Simulation summary

Q: What does SevenNet-0 (machine-learned potential) give for Sr$_2$CaZn$_3$ (No. 123)?
A: The elastic stiffness c44 is 13.09 GPa, the Poisson's ratio (Voigt–Reuss–Hill average) is 0.278, the aggregate compressional wave velocity V$_P$ is 3.287 km s⁻¹, the transverse acoustic velocity v$_T$ in polycrystalline form is 1.823 km s⁻¹ and the elastic Debye temperature θ$_D$ is 198.0 K.

Q: What does MACE-MPA-0 (machine-learned potential) give for Sc$_3$LaAl$_8$ (No. 156)?
A: The elastic stiffness c44 is 55.62 GPa, the Poisson's ratio (Voigt–Reuss–Hill average) is 0.237, the aggregate compressional wave velocity V$_P$ is 6.672 km s⁻¹, the transverse acoustic velocity v$_T$ in polycrystalline form is 3.915 km s⁻¹ and the elastic Debye temperature θ$_D$ is 480.7 K.

Q: What does GGA-PBEsol give for AuCd2Ga (R3m)?
A: The elastic stiffness c44 is 4.19 GPa, the ħω_p (directional average) is 7.396 eV, the free-carrier plasma energy in the ab plane is 7.461 eV, the c-axis Drude plasma frequency is 7.264 eV, the (ρλ)_avg over directions is 10.59 10⁻¹⁶ Ω m² and the in-plane ρλ product is 10.47 10⁻¹⁶ Ω m².

Task: estimate the SevenNet-l3i5 (machine-learned potential) result for Mg$_4$RhAu (No. 123) (remark: doubtful: it relaxed to a cell whose proportions differ from the given one's by over 8%).
Answer: elastic stiffness c44 42.12 GPa, Poisson's ratio (Voigt–Reuss–Hill average) 0.386, aggregate compressional wave velocity V$_P$ 3.974 km s⁻¹, transverse acoustic velocity v$_T$ in polycrystalline form 1.714 km s⁻¹ and elastic Debye temperature θ$_D$ 220.3 K

Task: estimate the HSE result for Fe$_7$Mn (No. 229).
Answer: elastic stiffness c44 88.84 GPa, largest atomic spin magnetic moment 3.930 μB, Poisson's ratio (Voigt–Reuss–Hill average) 0.320, aggregate compressional wave velocity V$_P$ 5.610 km s⁻¹, transverse acoustic velocity v$_T$ in polycrystalline form 2.886 km s⁻¹ and elastic Debye temperature θ$_D$ 410.6 K

Task: estimate the PET-OMat-S (machine-learned potential) result for HfTaNb (No. 156).
Answer: elastic stiffness c44 43.68 GPa, Poisson's ratio (Voigt–Reuss–Hill average) 0.366, aggregate compressional wave velocity V$_P$ 3.894 km s⁻¹, transverse acoustic velocity v$_T$ in polycrystalline form 1.789 km s⁻¹ and elastic Debye temperature θ$_D$ 223.0 K
Experimentally, HfTaNb (alloy, Im-3m) has a Debye temperature of 189 K (calorimetric, relaxation calorimetry).

Task: estimate the Stillinger-Weber (force field) result for ordered ZnSe$_{0.4}$Te$_{0.6}$ (No. 160).
Answer: elastic stiffness c44 22.98 GPa, Poisson's ratio (Voigt–Reuss–Hill average) 0.323, aggregate compressional wave velocity V$_P$ 4.403 km s⁻¹, transverse acoustic velocity v$_T$ in polycrystalline form 2.253 km s⁻¹ and elastic Debye temperature θ$_D$ 253.4 K

Q: What does PET-OMat-S (machine-learned potential) give for BaNiZn (P-6m2)?
A: The elastic stiffness c44 is 18.03 GPa, the Poisson's ratio (Voigt–Reuss–Hill average) is 0.333, the aggregate compressional wave velocity V$_P$ is 3.324 km s⁻¹, the transverse acoustic velocity v$_T$ in polycrystalline form is 1.665 km s⁻¹ and the elastic Debye temperature θ$_D$ is 189.9 K.

Task: estimate the GGA-PBEsol result for Ga3Al2P2Sb3 (R3m).
Answer: elastic stiffness c44 31.15 GPa, Poisson's ratio (Voigt–Reuss–Hill average) 0.260, calculated Vickers hardness (empirical relation) 5.460 GPa, aggregate compressional wave velocity V$_P$ 4.938 km s⁻¹, transverse acoustic velocity v$_T$ in polycrystalline form 2.813 km s⁻¹ and elastic Debye temperature θ$_D$ 318.0 K

Task: estimate the Stillinger-Weber (force field) result for ordered ZnSe$_{0.125}$Te$_{0.875}$ (No. 111).
Answer: elastic stiffness c44 26.24 GPa, Poisson's ratio (Voigt–Reuss–Hill average) 0.326, aggregate compressional wave velocity V$_P$ 3.936 km s⁻¹, transverse acoustic velocity v$_T$ in polycrystalline form 1.999 km s⁻¹ and elastic Debye temperature θ$_D$ 220.7 K

Task: estimate the SevenNet-l3i5 (machine-learned potential) result for In4GaAs4Sb (R3m).
Answer: elastic stiffness c44 17.39 GPa, Poisson's ratio (Voigt–Reuss–Hill average) 0.313, calculated Vickers hardness (empirical relation) 2.942 GPa, aggregate compressional wave velocity V$_P$ 3.680 km s⁻¹, transverse acoustic velocity v$_T$ in polycrystalline form 1.919 km s⁻¹ and elastic Debye temperature θ$_D$ 206.1 K

Q: What does r²SCAN give for K$_2$NiCl$_4$ (No. 123)?
A: The elastic stiffness c44 is 9.17 GPa, the Poisson's ratio (Voigt–Reuss–Hill average) is 0.247, the aggregate compressional wave velocity V$_P$ is 3.545 km s⁻¹, the transverse acoustic velocity v$_T$ in polycrystalline form is 2.056 km s⁻¹ and the elastic Debye temperature θ$_D$ is 222.8 K.

Task: estimate the GGA-PBEsol result for InAgSSe (No. 166).
Answer: elastic stiffness c44 10.81 GPa, Poisson's ratio (Voigt–Reuss–Hill average) 0.350, aggregate compressional wave velocity V$_P$ 2.734 km s⁻¹, transverse acoustic velocity v$_T$ in polycrystalline form 1.315 km s⁻¹ and elastic Debye temperature θ$_D$ 156.2 K

Q: What does BEEF-vdW give for SrHfIrAl (F-43m)?
A: The elastic stiffness c44 is 20.76 GPa, the median energy of optical transitions is 2.096 eV, the Poisson's ratio (Voigt–Reuss–Hill average) is 0.385, the aggregate compressional wave velocity V$_P$ is 3.723 km s⁻¹, the transverse acoustic velocity v$_T$ in polycrystalline form is 1.608 km s⁻¹ and the elastic Debye temperature θ$_D$ is 200.6 K.

Task: estimate the PET-OMat-S+D3(BJ) (machine-learned potential) result for Sc6InGaN8 (R3m).
Answer: elastic stiffness c44 103.2 GPa, Poisson's ratio (Voigt–Reuss–Hill average) 0.247, aggregate compressional wave velocity V$_P$ 8.312 km s⁻¹, transverse acoustic velocity v$_T$ in polycrystalline form 4.820 km s⁻¹ and elastic Debye temperature θ$_D$ 711.7 K

Task: estimate the MACE-MPA-0 (machine-learned potential) result for BaCuIn$_5$ (No. 123).
Answer: elastic stiffness c44 15.07 GPa, Poisson's ratio (Voigt–Reuss–Hill average) 0.286, aggregate compressional wave velocity V$_P$ 2.993 km s⁻¹, transverse acoustic velocity v$_T$ in polycrystalline form 1.637 km s⁻¹ and elastic Debye temperature θ$_D$ 181.0 K

Q: What does GGA-PBEsol give for KGeSb (No. 156)?
A: The elastic stiffness c44 is 15.68 GPa, the Poisson's ratio (Voigt–Reuss–Hill average) is 0.257, the aggregate compressional wave velocity V$_P$ is 3.495 km s⁻¹, the transverse acoustic velocity v$_T$ in polycrystalline form is 1.998 km s⁻¹ and the elastic Debye temperature θ$_D$ is 210.6 K.

Task: estimate the PET-OMat-S (machine-learned potential) result for GaAl$_4$P$_4$As (No. 160).
Answer: elastic stiffness c44 40.49 GPa, Poisson's ratio (Voigt–Reuss–Hill average) 0.253, calculated Vickers hardness (empirical relation) 6.919 GPa, aggregate compressional wave velocity V$_P$ 6.885 km s⁻¹, transverse acoustic velocity v$_T$ in polycrystalline form 3.959 km s⁻¹ and elastic Debye temperature θ$_D$ 471.6 K

Task: estimate the PET-MAD-S 1.6 (machine-learned potential) result for NaLiSn$_2$F$_6$ (No. 146).
Answer: elastic stiffness c44 7.16 GPa, Poisson's ratio (Voigt–Reuss–Hill average) 0.310, aggregate compressional wave velocity V$_P$ 2.767 km s⁻¹, transverse acoustic velocity v$_T$ in polycrystalline form 1.453 km s⁻¹ and elastic Debye temperature θ$_D$ 194.5 K

Q: What does PET-MAD-S 1.6 (machine-learned potential) give for Sc2TeS (P63/mmc)?
A: The elastic stiffness c44 is 64.05 GPa, the Poisson's ratio (Voigt–Reuss–Hill average) is 0.248, the aggregate compressional wave velocity V$_P$ is 5.471 km s⁻¹, the transverse acoustic velocity v$_T$ in polycrystalline form is 3.168 km s⁻¹ and the elastic Debye temperature θ$_D$ is 379.2 K.

Q: What does SevenNet-0 (machine-learned potential) give for LiAu$_2$ZnAl (No. 156)?
A: The elastic stiffness c44 is 6.38 GPa, the Poisson's ratio (Voigt–Reuss–Hill average) is 0.414, the aggregate compressional wave velocity V$_P$ is 3.105 km s⁻¹, the transverse acoustic velocity v$_T$ in polycrystalline form is 1.189 km s⁻¹ and the elastic Debye temperature θ$_D$ is 154.0 K.

Task: estimate the PET-MAD-S 1.6 (machine-learned potential) result for ZnBeSi$_2$As$_4$ (No. 82).
Answer: elastic stiffness c44 66.32 GPa, Poisson's ratio (Voigt–Reuss–Hill average) 0.216, aggregate compressional wave velocity V$_P$ 5.678 km s⁻¹, transverse acoustic velocity v$_T$ in polycrystalline form 3.417 km s⁻¹ and elastic Debye temperature θ$_D$ 412.9 K

Task: estimate the GGA-PBEsol result for CsKSbH (No. 156).
Answer: elastic stiffness c44 2.84 GPa, Hill shear modulus 3.08 GPa, polycrystalline Young's modulus (Hill) 8.14 GPa, Poisson's ratio (Voigt–Reuss–Hill average) 0.322, aggregate compressional wave velocity V$_P$ 1.859 km s⁻¹ and transverse acoustic velocity v$_T$ in polycrystalline form 0.954 km s⁻¹

Q: What does MACE-MPA-0 (machine-learned potential) give for BaMg$_3$Se$_4$ (No. 194)?
A: The elastic stiffness c44 is 32.55 GPa, the Poisson's ratio (Voigt–Reuss–Hill average) is 0.264, the aggregate compressional wave velocity V$_P$ is 4.556 km s⁻¹, the transverse acoustic velocity v$_T$ in polycrystalline form is 2.582 km s⁻¹ and the elastic Debye temperature θ$_D$ is 294.7 K.